DFT results

Task: estimate the r2SCAN result for a Zr$_\text{Ti}$ center in cubic titanium trialuminide (1/8 substitution).
Answer: substitutional energy -0.3 eV

Q: What does HSE06 give for a neutral Nb$_\text{Ru}$ center (next to 1 Nb, 3 Ta and 4 Ti) in trigonal Ru$_{6}$NbTa$_{2}$Ti$_{3}$ (P$\bar{3}$m1) (36-site supercell)?
A: The density of electronic states g(E) within roughly 0.4 eV on either side of the Fermi level is 0.421 states/eV per atom.

Q: What does rVV10 give for the (11-20) surface of CaGeSeO6 (P312) (4.9 Å film) (remark: doubtful: it includes the strain energy of another functional's geometry)?
A: The γ$_{surf}$ is 0.9 J/m².

Q: What does MACE-MPA-0 (machine-learned potential) give for tetragonal Sn$_{2}$In$_{2}$AuAg (P$\bar{4}$m2)?
A: The volume is 26 Å3/atom.

Q: What does PBEsol give for N substituting for O (next to 1 Ga and 1 Si) in Ca3Ga3Si2TaO14 (P321) (1 in 28)?
A: The theoretical largest E$_{g}$ near the Fermi energy is 2.694 eV and the theoretical HOMO-LUMO gap is 0.917 eV.

Task: estimate the PBEsol+SOC result for a sheet of rhombohedral Mn$_{3}$RhTe$_{8}$ (R$\bar{3}$m) (1 ML).
Answer: magnetization M 0.7 μB per atom

Q: What does r2SCAN+SOC give for a neutral Pd$_\text{Sc}$ center in cubic PdPtSc$_{2}$ (Fm$\bar{3}$m) (supercell size: 32 atoms, reference: pure elements)?
A: The ΔE$_{f}$ is 0.8 eV.

Q: What does MACE-MPA-0 (machine-learned potential) give for hexagonal PdHf$_{2}$P$_{2}$ (P6$_{3}$/mmc)?
A: The formation enthalpy is -1.0 eV/atom.

Task: estimate the rVV10 result for orthorhombic DySI (Pmmn) (remark: not the ground state).
Answer: magnetization M 1.7 μB per atom

Q: What does rVV10 give for rhombohedral gallium(II) telluride (R$\bar{3}$m)?
A: The density of electronic states g(E) within roughly 0.2 eV on either side of the Fermi level is 0.039 states/eV per atom.

Q: What does optB88-vdW give for Heusler NbCo2Al (Fm-3m)?
A: The density of electronic states g(E) within roughly 0.4 eV on either side of the Fermi level is 0.521 states/eV per atom, the spin polarization near the Fermi level is 13.79 % and the maximum site-projected spin moment is 0.991 μ_B.
In experiments on NbCo2Al (Fm-3m), the ordered moment is 0.67 μB (for Co).

Q: What does PBEsol give for N substituting for O (5-fold site) in Rb3FeO3 (C2/m) (1 in 12)?
A: The theoretical HOMO-LUMO gap is 0.000 eV.

Task: estimate the v2-sregTM result for cubic AlRuVTa(110) surface (F$\bar{4}$3m) (4.4 Å thick).
Answer: work function Φ 4.5 eV

Q: What does r2SCAN+D4 give for Zn substituting for Cu in Cu2B2SSe3 (C2) (1 in 8)?
A: The substitutional energy is 1.4 eV.

Task: estimate the PBEsol+D3 result for 2H-SiC (P63mc).
Answer: theoretical largest E$_{g}$ near the Fermi energy 2.110 eV and theoretical HOMO-LUMO gap 2.110 eV
In experiments on it, the band gap is 3.2 eV (2H).

Q: What does r2SCAN give for Sn substituting for Ti (site 1 of 6) in Ti2CN (P3m1) (1 in 24)?
A: The density of electronic states g(E) within roughly 0.4 eV on either side of the Fermi level is 0.312 states/eV per atom.